With HSE03, we obtain for Lu2PdAg in #123 a calculated band gap of 0.00 eV.
With r2SCAN+rVV10, we obtain for CoFCl in #11 a net spin moment of 1.00 Bohr magnetons per atom.
With MACE-MPA-0 (machine-learned potential), we obtain for BaSr3Sn4O12 in #123 a heat of formation of -2.34 eV/atom.
With r2SCAN+SOC, we obtain for IrCu5 in #155 a mean density of states in a window of roughly ±0.2 eV centred on EF of 0.480 states/eV per atom.
With RPA@r2SCAN, we obtain for MoNi2 in Fd-3m a heat of formation of 0.01 eV/atom.
With SevenNet-0 (machine-learned potential), we obtain for TiMo2SiC4 in #156 (remark: doubtful: it relaxed to a cell whose proportions differ from the given one's by over 8%) a polycrystalline shear modulus in the Voigt-Reuss-Hill approximation of 24.56 GPa, an E_VRH of 70.98 GPa, a C11 of 260.9 GPa, a C12 of 160.2 GPa, a C13 of 203.2 GPa and a C33 of 336.6 GPa.
Calculations on LiLa2AuO2Se2 in #115 with TM yield a calculated direct band gap of 1.430 eV.
With DD-r2SCANH, we obtain for InAl4As4Sb in #44 a calculated band gap of 1.82 eV.
With DFT-PBEsol, we obtain for KGdTe2 in #166 (+0.8% uniaxial strain along [0001]) a largest on-site spin moment of 6.955 Bohr magnetons, an elastic strain energy of 0.242 meV/atom and a uniaxial stress (tension positive) of 0.279 GPa.
In experiments on NaScO2 (R-3m), the volume is 11.77 Å³/atom (diffraction). Calculations on NaScO2 in R3m with vdW-DF2 yield a cell volume per atom of 12.7 Å3/atom.
With DFT-PBEsol, we obtain for La2Ir2Ni in #71 (+4.5% biaxial strain in the (001) plane) a cell volume per atom of 21.4 Å3/atom.
Calculations on MoRh2Cu in #139 with DFT-r2SCAN yield a mean density of states in a window of roughly ±0.2 eV centred on EF of 0.520 states/eV per atom, a mean Fermi velocity ⟨vF⟩ of 5.086 10⁵ m/s, a polycrystalline shear modulus in the Voigt-Reuss-Hill approximation of 105.9 GPa, an E_VRH of 280.1 GPa, a C11 of 339.3 GPa and a C12 of 217.5 GPa.
Calculations on HfRuIrAl in #216 (on the lattice of TiRuIrAl) with M11 yield a calculated band gap of 4.59 eV.
With EAM (force field), we obtain for NiAg5 in #65 a bulk modulus K of 114 GPa.
Calculations on Au3PSe4 in #121 with optPBE-vdW yield a lowest zone-centre optic mode frequency (negative when imaginary) of -30.74 cm^-1.
Calculations on Y2La2O in P4/mmm (on the lattice of Y2Sc2O) with DFT-PBEsol yield a ρλ along the c-axis of 9.774 10⁻¹⁶ Ω m².
Calculations on K4ZnP2 in #166 with evGW0@r2SCAN yield a calculated band gap of 2.34 eV.
With GW (G₀W₀@r2SCAN), we obtain for CdI2-type VI2 in #164 (remark: doubtful: the step to a band edge, which was taken from another method's bands, may not hold here) a calculated band gap of 3.00 eV.
With DFT-PBEsol, we obtain for LiAlTe2 in #164 (remark: without LO-TO splitting) a highest-frequency Γ mode without LO–TO splitting of 347 cm^-1.
With DFT-PBEsol, we obtain for Hf3NbN4 in I4/mmm a C33 of 658.6 GPa, a C44 of 115.3 GPa, an isotropic Poisson ratio (VRH) of 0.265, an aggregate compressional wave velocity VP of 6.356 km s⁻¹, a polycrystalline shear wave velocity of 3.594 km s⁻¹ and a θD^el of 532.0 K.
Calculations on In3AlO6 in #187 (+1.6% uniaxial strain along [11-20]) with DFT-HSE06 yield a mean strain normal to the load axis of -0.595 %.
With DFT-HSE06, we obtain for Sr2MgCu in #99 a θD^el of 203.2 K.
Calculations on MgHgZnCdTe4 in #8 with GAM yield a cell volume per atom of 36.2 Å3/atom.
Calculations on MgScNi in #63 with mBEEF yield a mean density of states in a window of roughly ±0.2 eV centred on EF of 0.692 states/eV per atom.
With HISS, we obtain for Zr2Pd2LiAg in #38 a mean density of states in a window of roughly ±0.4 eV centred on EF of 0.306 states/eV per atom.
With LAK, we obtain for Zr4C3P in #221 a calculated band gap of 0.00 eV.
Calculations on SnGe4C in P3m1 with PET-OMAD-S (machine-learned potential) yield a C44 of 31.21 GPa, an isotropic Poisson ratio (VRH) of 0.308, an estimated Vickers hardness (empirical correlation) of 4.554 GPa, an aggregate compressional wave velocity VP of 4.394 km s⁻¹, a polycrystalline shear wave velocity of 2.313 km s⁻¹ and a θD^el of 280.5 K.
With DFT-PBEsol, we obtain for Mg2HgN2 in #139 a cell volume per atom of 12.8 Å3/atom.
Calculations on LaSe2 in #28 with DFT-r2SCAN yield a cell volume per atom of 26.2 Å3/atom.
Calculations on TaRhAgCu in #216 with AM05 yield a mean density of states in a window of roughly ±0.2 eV centred on EF of 0.940 states/eV per atom and a mean Fermi velocity ⟨vF⟩ of 2.679 10⁵ m/s.
With DFT-r2SCAN, we obtain for TaRu3B in Pm-3m a mean density of states in a window of roughly ±0.2 eV centred on EF of 0.253 states/eV per atom, a Drude ħω_p (rms average over x, y and z) of 3.816 eV and an orientationally averaged ρλ figure of merit of 18.46 10⁻¹⁶ Ω m².
Calculations on Ta4Pt in #12 with SG4 yield a heat of formation of -0.20 eV/atom.